Simulation summary

compound; space group; case; measured; method; remark; result
Ag5CuSn2; Pmm2; -2.4% uniaxial strain along [100]; -; PET-MAD-S 1.6 (machine-learned potential); -; cell volume per atom 18.0 Å^3/atom
Ba3SrNi4F16; Cm; -; -; PBE+U; -; "unit-cell parameter a 18.72 Å; cell length b 4.144 Å; length of lattice vector c 11.66 Å; lattice parameter β (conventional cell) 127.9 degrees"
CdHg5Te6; P1; -; -; HSE06@PBE; -; calculated minimum direct band gap 1.220 eV
cubic K2MgGeO4; F-43m; -; -; DFT (PBE); -; calculated minimum direct band gap 2.458 eV
tetragonal Cu2PbGeS4; I-4; under biaxial strain of -2.4% in the (001) plane; -; WC; -; hole effective mass mh* harmonically averaged over directions 0.815 mₑ
MnCoSb4; P2/m; -; -; DFT (PBEsol); -; cell volume per atom 20.3 Å^3/atom
hexagonal Ti3C2Al; P6_3/mmc; -; -; DFT (PBEsol); -; formation energy from the elements -0.84 eV/atom
HfWO4; Cmmm; -0.5% biaxial strain in the (001) plane; -; DFT (r2SCAN); -; "longest W bond length in the first coordination shell 2.052 Å; ε⊥ (normal to the (001) plane) 0.629 %"
rammelsbergite (NiAs2); Pnnm; +3.6% uniaxial deformation along [010]; unstrained NiAs2 (Pnnm): volume 16.29 Å³/atom (diffraction); DFT (PBEsol); -; cell volume per atom 16.3 Å^3/atom
monoclinic GeSi3O8; C2/m; -; -; SevenNet-0 (machine-learned potential); -; cell volume per atom 8.4 Å^3/atom
orthorhombic InNa3Se2; Pmmm; -; -; DFT (PBE); doubtful: the k-mesh, or the interpolation on it, may be too coarse; cell volume per atom 32.5 Å^3/atom
orthorhombic TiSi; Cmmm; 7.5 GPa; -; DFT (PBEsol); -; frequency of the lowest Γ-point optical mode (negative values denote imaginary frequencies) 182.2 cm⁻¹